| formula | space group | system | theory | remark | VBM depth below vacuum [eV] | lab value |
|---|---|---|---|---|---|---|
| ordered Si0.5Ge0.5 | P6_3mc | (10-10) facet, slab thickness 6.8 Å, H-passivated | DFT (PBE) | - | 4.52 | - |
| alpha-cristobalite SiO2 | - | (100) facet, thickness t = 10.1 Å | DFT (PBE) | - | 7.04 | SiO2 (amorphous): ionisation energy = 9.4 eV |
| wurtzite AlN | P6_3mc | (10-10) facet, thickness t = 16.3 Å | DFT (PBE) | - | 5.63 | AlN (P63mc): ionisation energy = 9.5 eV (air-exposed epitaxial film, unchanged after sputter and anneal, synchrotron ARUPS) |
| WSiC2 | R3m | (11-20) facet, thickness t = 6.2 Å | DFT (PBE) | - | 4.67 | - |
| ordered In0.5Al0.5N | Pmc2_1 | (010) facet, thickness t = 17.3 Å | HSE06@PBE | - | 6.04 | - |
| Ge2Si | C2/c | (001) facet, slab thickness 9.7 Å, H-passivated | HSE06@PBE | - | 4.87 | - |
| rutile HfO2 | - | (110) facet, thickness t = 10.4 Å | DFT (PBE) | - | 6.91 | - |
| bridgmanite (MgSiO3) | - | (100) facet, thickness t = 9.9 Å | DFT (PBE) | - | 6.44 | - |
| α-PtO2 | P-3m1 | sheet, 1 layer | revTPSS | - | 7.05 | - |
| ordered GeS0.5Se0.5 | Pmc2_1 | 2D slab, number of layers: 2 | rev-vdW-DF2 | doubtful | 4.76 | GeS0.5Se0.5 (alloy, Pnma): ionisation energy = 5.6 eV (XPS) |
| In2AsP | P3m1 | (11-20) surface, 8.4 Å film | r²SCAN+rVV10 | - | 5.49 | - |
| InGaO3 | R-3 | (0001) surface, 19.1 Å film | DFT (PBE) | - | 6.13 | - |
| SnSi3 | P3m1 | (11-20) surface, 8.0 Å film, hydrogen-capped | DFT (r2SCAN) | - | 4.89 | - |
| diamond cubic Si | Fd-3m | (001) facet, slab thickness 4.1 Å, H-passivated | hybrid DFT (HSE06) | - | 6.18 | - |
| SnSSe | P3m1 | 2D slab, number of layers: 2 | HSE06@PBE | - | 6.71 | - |
| MgZnHgTe3 | Imm2 | (100) facet, thickness t = 11.2 Å | HSE03 | - | 5.56 | - |